Computed values

formula & symmetry & case & theory & remark & result & experiment \\
\hline
GaSb & - & +1.6% biaxial strain in the (111) plane & SCAN0 & - & calculated min. direct gap 1.095 eV & unstrained GaSb (zincblende, F-43m): band gap = 0.81 eV (4 K) \\
NbIrCo & P63/mmc & - & LDA (VWN) & - & calculated band gap 0.00 eV & - \\
VW3CN3 & P-6m2 & - & DFT (r2SCAN) & - & density of electronic states g(E) within roughly 0.2 eV on either side of the Fermi level 0.435 states/eV per atom & - \\
HfSe6SnZr & P312, trigonal & -1% biaxial strain in the (0001) plane & rVV10 & - & V/N 26.1 Å³/atom & - \\
AlCoTi2 & F-43m, cubic & - & DFT (r2SCAN) & doubtful & magnetization M 0.50 μB per atom & - \\
CuGaNi2 & P4/mmm, tetragonal & - & PET-OMat-S (machine-learned potential) & without LO-TO splitting & highest-frequency Γ mode without LO–TO splitting 267 cm⁻¹ & - \\
YCrF6 & R-3 & on the lattice of BiCrF6 & DFT-PBEsol & - & min. optical phonon freq. at Γ (imag. as negative) 84.32 cm⁻¹ & - \\
Ca6S5Se & C2/m & at 6 GPa & DFT-PBEsol & - & static ε_r 10.6 & - \\
Cu2SnTe3 & Imm2 & +3% biaxial strain in the (010) plane & HSE12s & doubtful & calculated min. direct gap 0.336 eV & - \\
Nb2PdS6 & C2/m, monoclinic & - & r²SCAN+SOC & doubtful: it includes the strain energy of another functional's geometry & formation energy -0.98 eV per atom & - \\
PbSnO3 & R3m & - & DFT-PBEsol & without LO-TO splitting & highest-frequency Γ mode without LO–TO splitting 638 cm⁻¹ & - \\
AgLi2Y3 & P4/mmm, tetragonal & - & HISS+SOC & - & V/N 25.6 Å³/atom & - \\